Calculated properties

## GaHfVZn (space group F222)
r²SCAN results
volume: 15.7 Å3/atom

## FrLuS2 (space group P63/mmc)
GGA-PBEsol results
volume: 27.4 Å3/atom

## NiRuSc2 (space group P4/mmm)
SevenNet-0 (machine-learned potential) results
volume: 16.4 Å3/atom

## cubic CeO2
PET-OMat-S+D3(BJ) (machine-learned potential) results
volume: 13.4 Å3/atom
experimental value: volume = 13.18 Å³/atom (298 K, diffraction)